compound; space group; system; theory; remark; result; experiment
Y2PTe; R-3m; -; r²SCAN; -; "unit cell dimension a 4.126 Å; c lattice constant 21.12 Å; density 5.381 g cm⁻³; average nearest-neighbour interatomic distance 2.888 Å"; -
Ta2Mo3; I4/mmm; -; GGA-PBEsol; -; "single-crystal elastic constant C33 439.8 GPa; single-crystal elastic constant C44 86.71 GPa; ħω_p (directional average) 7.241 eV; free-carrier plasma energy in the ab plane 7.507 eV; bare c-axis plasma frequency ωp,c 6.678 eV; (ρλ)_avg over directions 7.586 10⁻¹⁶ Ω m²"; -
Nb2CSi; Pmn21; -; GGA-PBEsol; without LO-TO splitting; highest optical phonon frequency at Γ 702 cm^-1; -
SnMoS3Te; P3m1; -; r2SCAN+D3(BJ); doubtful; electronic DOS in a window of about ±0.2 eV centered on the Fermi energy 0.315 states/eV per atom; -
CdCN2 (cadmium cyanamide); R-3m; +0.75% uniaxial strain along [11-20]; optB86b-vdW; -; volume 13.3 Å3/atom; unstrained CdCN2 (R-3m): volume 13.10 Å³/atom (diffraction)
SrGaB2S2O4; P-1; -; SevenNet-0 (machine-learned potential); doubtful: it relaxed to a cell whose proportions differ from the given one's by over 8%; E_form -1.82 eV per atom; -
Rb2PdF2Cl2; Pmm2; -; r²SCAN; -; volume 25.8 Å3/atom; -
Zn2SeS; R3m; -; r²SCAN; doubtful: the cell may not be fully relaxed; lowest zone-center optical phonon frequency (negative if imaginary) -97.47 cm^-1; -
Y3Cd2Ag; P4/mmm; -; HSE; without LO-TO splitting; highest optical phonon frequency at Γ 149 cm^-1; -
ordered Zr1.5Ti0.5BiSb; P3m1; -; PET-OMat-S (machine-learned potential); -; volume 25.3 Å3/atom; -
Mg3BeSTe3; R3m; -; B3LYP; -; volume 28.6 Å3/atom; -
InAl3P4; Cm; -; GGA-PBEsol; -; lowest zone-center optical phonon frequency (negative if imaginary) 70.72 cm^-1; -